crystal	symmetry	system	functional	result	experiment
SnPb2O4	P1, no. 1	(001) biaxial strain, ε = +1.5%	r2SCAN+rVV10	unit-cell edge length a 5.138 Å; b lattice parameter 5.931 Å; c-axis length 8.275 Å; mass density 7.917 g cm⁻³; mean nearest-neighbour (NN) spacing 2.109 Å; smallest first-neighbour distance of lead 2.154 Å	-
Al7PSb6	I-4m2, no. 119	-	DFT-r2SCAN	unit-cell edge length a 4.300 Å; c-axis length 42.45 Å; mass density 4.022 g cm⁻³; mean nearest-neighbour (NN) spacing 2.619 Å	-
NaAlSe2	C2/c, no. 15	(001) biaxial strain, ε = -1.6%	DFT-HSE06	unit-cell edge length a 8.622 Å; b lattice parameter 9.204 Å; c-axis length 6.245 Å; mass density 3.450 g cm⁻³; mean nearest-neighbour (NN) spacing 2.538 Å; smallest first-neighbour distance of aluminum 2.397 Å	-
NaLuBi2O6	R3	-	DFT-r2SCAN	unit-cell edge length a 5.719 Å; c-axis length 15.52 Å; mass density 8.066 g cm⁻³; mean nearest-neighbour (NN) spacing 2.177 Å	-
HgIn4Sb4S	R3m, no. 160	-	DFT-PBEsol	unit-cell edge length a 4.558 Å; c-axis length 54.91 Å; mass density 5.946 g cm⁻³; mean nearest-neighbour (NN) spacing 2.727 Å	-
L12 PdCu3	Pm-3m	at 3 GPa	DFT-r2SCAN	unit-cell edge length a 3.651 Å; mass density 10.13 g cm⁻³; mean nearest-neighbour (NN) spacing 2.582 Å	PdCu3 (α', ordered Cu3Au type, Pm-3m) at ambient pressure: a = 3.662 Å
In3Ga4P6As	R3m, no. 160	(0001) biaxial strain, ε = -3%	DFT-HSE06	unit-cell edge length a 3.896 Å; c-axis length 70.20 Å; mass density 4.772 g cm⁻³; mean nearest-neighbour (NN) spacing 2.396 Å; smallest first-neighbour distance of arsenic 2.416 Å; maximum first-shell bond length around arsenic 2.622 Å	-
delafossite PdCoO2	-	+0.75% [1-100] uniaxial strain	DFT-r2SCAN	unit-cell edge length a 2.840 Å; c-axis length 17.73 Å; mass density 7.979 g cm⁻³; mean nearest-neighbour (NN) spacing 1.919 Å; smallest first-neighbour distance of palladium 1.999 Å; maximum first-shell bond length around palladium 1.999 Å	unstrained PdCoO2 (3R delafossite, R-3m): a = 2.83, c = 17.73 Å (300 K)